First-principles data

Q: What does PBEsol give for LaSb (space group P6₃/mmc)?
A: The mean atomic volume is 34.8 Å3/atom.
Experimentally, LaSb (Fm-3m) has a volume of 34.35 Å³/atom (diffraction).

Task: estimate the PET-OMat-S (machine-learned potential) result for ordered Mg₆ZnIn₁.₅Ga₀.₅ (space group P-6) ((10-10)-plane biaxial strain: +3%).
Answer: mean atomic volume 22.2 Å3/atom

Q: What does PET-OMat-S (machine-learned potential) give for Sc4CuAuAg6 (space group I4mm)?
A: The mean atomic volume is 18.5 Å3/atom.

Task: estimate the mBEEF result for wurtzite CdS (space group P63mc).
Answer: orientationally averaged effective hole mass (harmonic average) 0.480 m_e
In the lab, it shows a hole mass of 0.8 m_e (wurtzite).

Q: What does optB86b-vdW give for PuSe (space group Pm-3m)?
A: The spin polarization near EF is 91.54 % and the maximum atom-resolved spin moment is 5.621 Bohr magnetons.

Q: What does HSE06 give for PbMg₂S₃ (space group P3m1)?
A: The me* is 0.69 m_e.

Task: estimate the r2SCAN result for Cd₃Zn₃SSe₅ (space group Cm).
Answer: orientationally averaged effective hole mass (harmonic average) 0.335 m_e

Q: What does SevenNet-0 (machine-learned potential) give for LiNbPt₂ (space group P4/mmm) (under biaxial strain of +2% in the (001) plane, other dimensions fixed)?
A: The E_strain is 9.832 meV atom⁻¹ and the ⟨σ∥⟩ (tension positive) is 4.628 GPa.